Calculated properties

[WC] Al4InP2Sb3 (Imm2), uniaxial strain ε = -0.75% along [001]: directional harmonic mean hole mass ⟨1/mh*⟩⁻¹ = 0.195 mₑ
[GGA-PBEsol] ScInAl2N4 (C2/m): electron effective mass = 0.57 mₑ
[LAK] Mg2Cd3S4Te (R3m): electron effective mass = 0.22 mₑ
[r²SCAN] NiAgSn6 (R-3): mean density of states in a window of roughly ±0.4 eV centred on EF = 0.400 states/eV per atom
[PBEsol+DMFT] Ca2Ni3As (R-3m): maximum long-time d-shell magnetic moment in the paramagnetic phase = 0.066 Bohr magnetons, instantaneous d-shell moment (maximum over sites) = 0.938 Bohr magnetons, mass enhancement m*/m = 1.260
[SevenNet-l3i5 (machine-learned potential)] Sc3C (R-3c): E_form = -0.5 eV atom⁻¹
[r²SCAN] Ti2NbGe2 (P4/mbm): mean density of states in a window of roughly ±0.2 eV centred on EF = 0.474 states/eV per atom
[r²SCAN] ZrSc2Pt3In3 (Amm2): mean density of states in a window of roughly ±0.2 eV centred on EF = 0.521 states/eV per atom
[revTPSS] Zr3Pt2Si4 (C2/m), +1.5% equibiaxial strain in (010): mean atomic volume = 17 A^3/atom
[r²SCAN+D3(BJ)] FeGaI6 (Cm): mean atomic volume = 44 A^3/atom
[r²SCAN] BaSrZrS4 (I4mm): E_form = -2.2 eV atom⁻¹
[OFR2] Nb4ZrC3 (P63/mmc): mean density of states in a window of roughly ±0.4 eV centred on EF = 0.561 states/eV per atom
[HSE03] Zn4GaAlO7 (P63/mmc): theoretical energy band gap = 2.7 eV
[HSE] Ni3Sn2Sb (Cmcm): mean density of states in a window of roughly ±0.4 eV centred on EF = 0.335 states/eV per atom
[HSE] SrZn2PbTe4 (P2/m): mean atomic volume = 30 A^3/atom
[PET-OMat-S (machine-learned potential)] Hf2Co2SiGe3 (Amm2): E_form = -0.4 eV atom⁻¹
[GGA-PBEsol] Nb2Mo5 (C2/m): wavenumber of the lowest-lying optical phonon at the Brillouin zone centre (negative if imaginary) = 133.3 1/cm
[HSE] In4AlP4Sb (Imm2), -1.5% biaxial strain in the (001) plane: theoretical lowest direct bandgap = 0.981 eV, median energy of optical transitions = 4.652 eV
[PET-OMat-S (machine-learned potential)] SnSb2O6 (C2/c) (remark: without LO-TO splitting): highest phonon wavenumber at q = 0 (without LO–TO splitting) = 754 1/cm
[HSE] BaSr2FeO5 (Immm), FM (remark: doubtful: the k-mesh, or the interpolation on it, may be too coarse): magnetic moment per atom = 0.3 Bohr magnetons per atom
[PET-OMat-S (machine-learned potential)] Cr3Co (Pm-3n), uniaxial strain ε = -1.6% along [001]: mean atomic volume = 11 A^3/atom
[GGA-PBEsol] NbW4Mo5 (P4/mmm), uniaxial strain ε = -1% along [001]: mean atomic volume = 16 A^3/atom
[r²SCAN] La6HfSc2 (C2/m), 33% unlike-species pairs, C2/m ordering (remark: doubtful: it includes the strain energy of another functional's geometry): energy relative to the Immm ordering = -1.225 meV/atom
[r²SCAN+rVV10] Cu2CrSe4 (Aem2): mean density of states in a window of roughly ±0.4 eV centred on EF = 0.584 states/eV per atom, spin polarisation in the vicinity of the Fermi level = 23.48 %, highest spin moment of any atom = 1.960 Bohr magnetons
[HSE06+D3] chrysene (C18H12), under an applied pressure of 1 GPa: theoretical lowest direct bandgap = 3.179 eV, directional harmonic mean hole mass ⟨1/mh*⟩⁻¹ = 1.679 mₑ; vs lab value: C18H12 (C2/c) at ambient pressure: optical gap 3.3 eV (20 K, transmission EELS)
[r²SCAN] Ag2CuSbTe4 (I-4): E_form = -0.1 eV atom⁻¹
[TASK] MnPd3Zn4 (P4/mmm): magnetic moment per atom = 0.5 Bohr magnetons per atom
[SOGGA] WGaCl6 (F-43m): theoretical energy band gap = 0.0 eV
[DFT-LDA] C6H4ClN3 (P-1), at 1.5 GPa: theoretical energy band gap = 2.7 eV
[SevenNet-l3i5 (machine-learned potential)] SrLaZn2Si2 (P-3m1): bulk modulus K = 57 GPa
[rVV10] carbon diselenide (P42/mnm), under an applied pressure of 3 GPa: mean atomic volume = 24 A^3/atom
[r²SCAN] Sb4S2SeTe3 (Imm2): mean density of states in a window of roughly ±0.2 eV centred on EF = 0.383 states/eV per atom